Task: estimate the PBEsol result for CsK2Sb (Fm-3m) (at 3 GPa) (remark: without LO-TO splitting).
Answer: top optical phonon 133 cm-1

Task: estimate the PBEsol result for rock salt lead monoselenide (remark: without LO-TO splitting).
Answer: top optical phonon 53 cm-1
Experimentally, it has a zone-centre TO phonon of 44 cm⁻¹ (300 K).

Task: estimate the PBEsol result for K₂Pt (Fm-3m) (remark: without LO-TO splitting).
Answer: top optical phonon 119 cm-1

Q: What does PET-OMAD-S (machine-learned potential) give for CaGe₂Rh₂ (I4/mmm) (remark: without LO-TO splitting)?
A: The top optical phonon is 263 cm-1.

Q: What does MACE-MPA-0 (machine-learned potential) give for β-brass (CuZn) (Pm-3m) (+2% biaxial strain in the (111) plane) (remark: without LO-TO splitting)?
A: The top optical phonon is 192 cm-1.

Task: estimate the PET-OMAD-S (machine-learned potential) result for pyrite ferrous disulfide (Pa-3) (remark: without LO-TO splitting).
Answer: top optical phonon 428 cm-1
In experiments on it, the highest zone-centre phonon is 430 cm⁻¹ (pyrite, cubic, single crystal, 300 K, micro-Raman).

Q: What does PET-OMAD-S (machine-learned potential) give for BNO₄ (I-4) (remark: without LO-TO splitting)?
A: The top optical phonon is 973 cm-1.

Q: What does PBEsol give for alpha-ZrSi (Pnma) (remark: without LO-TO splitting)?
A: The top optical phonon is 403 cm-1.